Simulation summary

r2SCAN predicts that Si has a longitudinal wave velocity of the polycrystalline aggregate of 9.049 km s⁻¹, a polycrystalline transverse sound velocity of 5.463 km s⁻¹ and a Debye temperature derived from elastic moduli of 661.2 K. When it is measured, the longitudinal speed of sound is 8.43 km/s (approximate), the transverse speed of sound is 5.5 km/s and the Debye temperature is 645 K (cubic, single crystal). MACE-MPA-0 (machine-learned potential) predicts that rocksalt ZrC has a longitudinal wave velocity of the polycrystalline aggregate of 9.022 km s⁻¹, a polycrystalline transverse sound velocity of 5.383 km s⁻¹ and a Debye temperature derived from elastic moduli of 750.2 K. In the lab, ZrC (Fm-3m) shows a longitudinal speed of sound of 8.24 km/s (298 K) and a Debye temperature of 587 K (diffraction). PET-OMAD-S (machine-learned potential) gives InGaAl₄P₆ [C222] a longitudinal wave velocity of the polycrystalline aggregate of 6.490 km s⁻¹, a polycrystalline transverse sound velocity of 3.558 km s⁻¹ and a Debye temperature derived from elastic moduli of 427.2 K. PET-MAD-S 1.6 (machine-learned potential) gives In₃AlAsP₂Sb [Ima2] a longitudinal wave velocity of the polycrystalline aggregate of 4.446 km s⁻¹, a polycrystalline transverse sound velocity of 2.389 km s⁻¹ and a Debye temperature derived from elastic moduli of 264.1 K. PET-OMat-S (machine-learned potential) gives Al₆AsP₂Sb₃ [Pmm2] a longitudinal wave velocity of the polycrystalline aggregate of 5.427 km s⁻¹, a polycrystalline transverse sound velocity of 3.098 km s⁻¹ and a Debye temperature derived from elastic moduli of 347.6 K. PBEsol+D3 predicts that GaSb has a longitudinal wave velocity of the polycrystalline aggregate of 4.124 km s⁻¹, a polycrystalline transverse sound velocity of 2.385 km s⁻¹ and a Debye temperature derived from elastic moduli of 258.0 K. As measured, it has a longitudinal speed of sound of 4.26 km/s (298 K), a transverse speed of sound of 2.52 km/s and a Debye temperature of 265 K. MACE-MPA-0 (machine-learned potential) predicts that sphalerite-type CdSe has a longitudinal wave velocity of the polycrystalline aggregate of 3.250 km s⁻¹, a polycrystalline transverse sound velocity of 1.543 km s⁻¹ and a Debye temperature derived from elastic moduli of 165.8 K. As measured, CdSe (P63mc) has a longitudinal speed of sound of 3.63 km/s, a transverse speed of sound of 1.59 km/s and a Debye temperature of 182 K. r2SCAN gives Pd a longitudinal wave velocity of the polycrystalline aggregate of 4.486 km s⁻¹, a polycrystalline transverse sound velocity of 1.793 km s⁻¹ and a Debye temperature derived from elastic moduli of 245.3 K. In the lab, Pd (Fm-3m) shows a longitudinal speed of sound of 4.64 km/s (cubic, 0 K), a transverse speed of sound of 1900 m/s (fcc) and a Debye temperature of 275 K (fcc, calorimetric, approximate).